DFT results

RbLuCdSe3 (space group Cmcm) by DFT-r2SCAN => r²SCAN bandgap excluding SOC 2.61 eV
alpha-Bi2Se3 by DFT-r2SCAN => r²SCAN bandgap excluding SOC 0.64 eV; vs experiment: band gap = 0.2 eV (trigonal layered, optical measurement)
C13H15NOS2 (space group P21) by DFT-r2SCAN => r²SCAN bandgap excluding SOC 2.98 eV
LaHfTa3O11 (space group C2) by DFT-r2SCAN => r²SCAN bandgap excluding SOC 3.90 eV
Rb2TlNpO6 (space group I4/mmm) by DFT-r2SCAN => r²SCAN bandgap excluding SOC 1.30 eV
La3CuGeSe7 (space group P63) by DFT-r2SCAN => r²SCAN bandgap excluding SOC 1.54 eV; vs experiment: band gap = 2.0 eV (hexagonal, approximate value)
Cs2U3HfO12 (space group R-3m) by DFT-r2SCAN => r²SCAN bandgap excluding SOC 2.08 eV
BaS2 (space group Immm) by DFT-r2SCAN => r²SCAN bandgap excluding SOC 1.23 eV; vs experiment: BaS2 (C2/c): optical gap = 2.7 eV (give or take 0.1, taken as an indirect gap, at room temperature, from a Tauc plot of transmittance, on a polycrystalline film)
Na2TlAlO4 (space group I-4) by DFT-r2SCAN => r²SCAN bandgap excluding SOC 2.01 eV
Au2S (space group Pn-3m) by DFT-r2SCAN => r²SCAN bandgap excluding SOC 2.43 eV
Rb8Sb2Se (space group Immm) by DFT-r2SCAN => r²SCAN bandgap excluding SOC 0.77 eV
Nb9O21(AsO4) (space group C2) by DFT-r2SCAN => r²SCAN bandgap excluding SOC 2.73 eV
Y9Al5S21 (space group R3) by DFT-r2SCAN => r²SCAN bandgap excluding SOC 2.84 eV
TlPF6 (space group R-3m) by DFT-r2SCAN => r²SCAN bandgap excluding SOC 6.40 eV
NH4AlBr4 (space group I41/a) by DFT-r2SCAN => r²SCAN bandgap excluding SOC 4.67 eV
C16H12CdN2O8 (space group P2/c) by DFT-r2SCAN => r²SCAN bandgap excluding SOC 2.76 eV
MoO2(OH)2·H2O (space group Pc) by DFT-r2SCAN => r²SCAN bandgap excluding SOC 2.94 eV
Y3Ga3Al2O12 (space group Ia-3d) by DFT-r2SCAN => r²SCAN bandgap excluding SOC 4.64 eV
CsTlAg2I4 (space group I222) by DFT-r2SCAN => r²SCAN bandgap excluding SOC 2.57 eV
Bi2Si2O7 (space group C2/m) by DFT-r2SCAN => r²SCAN bandgap excluding SOC 2.74 eV
C2H6N2O (space group P212121) by DFT-r2SCAN => r²SCAN bandgap excluding SOC 5.64 eV
Ca2I3Cl (space group C2/m) by DFT-r2SCAN => r²SCAN bandgap excluding SOC 4.13 eV
YGeS3 (space group P21/c) by DFT-r2SCAN => r²SCAN bandgap excluding SOC 2.22 eV
KInAs2O7 (space group P-1) by DFT-r2SCAN => r²SCAN bandgap excluding SOC 3.59 eV
OsC4O4Cl2 (space group C2/c) by DFT-r2SCAN => r²SCAN bandgap excluding SOC 3.27 eV
C8H7KO2Se (space group P21/c) by DFT-r2SCAN => r²SCAN bandgap excluding SOC 3.03 eV
Ag2PtF6 (space group P42/mnm) by DFT-r2SCAN => r²SCAN bandgap excluding SOC 1.94 eV
CdZnO2 (space group Cm) by DFT-r2SCAN => r²SCAN bandgap excluding SOC 0.40 eV
CsLiMoO4 (space group P63) by DFT-r2SCAN => r²SCAN bandgap excluding SOC 4.99 eV; vs experiment: CsLiMoO4 (F-43m): optical gap = 4.2 eV (single crystal, optical absorption edge)
Sr3CaS4 (space group Cmmm) by DFT-r2SCAN => r²SCAN bandgap excluding SOC 2.85 eV
RbAuThTe3 (space group Cmcm) by DFT-r2SCAN => r²SCAN bandgap excluding SOC 1.34 eV
CsLiSrCl4 (space group P21/m) by DFT-r2SCAN => r²SCAN bandgap excluding SOC 5.89 eV